{"compound": "Cd2Ca3", "space_group": "P-3m1, No. 164", "method": "r2SCAN+SOC", "formation energy [eV atom⁻¹]": -0.25}
{"compound": "half-Heusler PdTiGe", "method": "r²SCAN", "formation energy [eV atom⁻¹]": -0.68}
{"compound": "NbHfF6", "space_group": "Fm-3m, No. 225", "method": "GGA-PBEsol", "remark": "doubtful: a missing or small moment may come from starting with too little spin, or none", "formation energy [eV atom⁻¹]": -2.91}
{"compound": "TaV2Pd9", "space_group": "P-3m1", "method": "AM05", "remark": "doubtful: it includes the strain energy of another functional's geometry", "formation energy [eV atom⁻¹]": -0.31}
{"compound": "IrPtTiMg", "space_group": "F-43m, No. 216", "method": "GGA-PBEsol", "formation energy [eV atom⁻¹]": -0.74}
{"compound": "SrTiN2", "space_group": "I-42d", "method": "PET-OMat-S (machine-learned potential)", "formation energy [eV atom⁻¹]": -1.33}
{"compound": "BiGaSe", "space_group": "P21/m, No. 11", "method": "r2SCAN+D3(BJ)", "formation energy [eV atom⁻¹]": -0.36}
{"compound": "Li2Te", "space_group": "P4/nmm, No. 129", "method": "SCAN", "remark": "doubtful: it includes the strain energy of another functional's geometry", "formation energy [eV atom⁻¹]": -1.09, "measured": "Li2Te (Fm-3m): formation enthalpy -85 kcal/mol (298 K)"}
{"compound": "MoTi2", "space_group": "I4/mmm, No. 139", "method": "PET-OMAD-S (machine-learned potential)", "formation energy [eV atom⁻¹]": -0.06}
{"compound": "CsRbTeF6", "space_group": "P3", "method": "HSE06", "formation energy [eV atom⁻¹]": -2.52}
{"compound": "TiAg2", "space_group": "P4/nmm", "method": "r2SCAN+rVV10", "formation energy [eV atom⁻¹]": -0.03}
{"compound": "Cs2AgBr", "space_group": "P4/mmm", "method": "SevenNet-l3i5 (machine-learned potential)", "formation energy [eV atom⁻¹]": -0.86}
{"compound": "Ga2In2N3As", "space_group": "Cm", "method": "HSE06", "formation energy [eV atom⁻¹]": 0.10}
{"compound": "ordered Hg0.75Zn0.25S0.25Te0.75", "space_group": "R3m, No. 160", "method": "WC", "remark": "doubtful: it includes the strain energy of another functional's geometry", "formation energy [eV atom⁻¹]": -0.18}
{"compound": "WGe2", "space_group": "I4/mmm, No. 139", "method": "PET-OMat-S (machine-learned potential)", "formation energy [eV atom⁻¹]": 0.07}
{"compound": "gamma′-Co3Nb", "method": "N12", "formation energy [eV atom⁻¹]": -0.22, "measured": "Co3Nb (phase not stated): formation enthalpy -14.1 kcal/mol (298 K)"}
{"compound": "GaZnPt6", "space_group": "Cmmm, No. 65", "method": "HSE06", "formation energy [eV atom⁻¹]": -0.41}
{"compound": "Ir6MoZr", "space_group": "P4/mmm, No. 123", "method": "PET-MAD-S 1.6 (machine-learned potential)", "formation energy [eV atom⁻¹]": -0.58}
{"compound": "Ti2BaN3", "space_group": "Immm, No. 71", "method": "GGA-PBEsol", "formation energy [eV atom⁻¹]": -1.50}
{"compound": "TaCaN2", "space_group": "R-3m, No. 166", "method": "PET-MAD-S 1.6 (machine-learned potential)", "formation energy [eV atom⁻¹]": -1.46, "measured": "formation enthalpy -643.7 kJ/mol (powder, high-temperature oxide melt drop solution calorimetry)"}
{"compound": "Cu4As", "space_group": "I4/m, No. 87", "method": "SOGGA11", "formation energy [eV atom⁻¹]": -0.02}
{"compound": "Na4H3F", "space_group": "I4/mmm, No. 139", "method": "RPA@r2SCAN", "formation energy [eV atom⁻¹]": -0.98}
{"compound": "Sn7Ge3Si2", "space_group": "P3m1", "method": "r²SCAN", "formation energy [eV atom⁻¹]": 0.10}
{"compound": "SnAuSb", "space_group": "P213, No. 198", "method": "HSE06", "formation energy [eV atom⁻¹]": -0.09}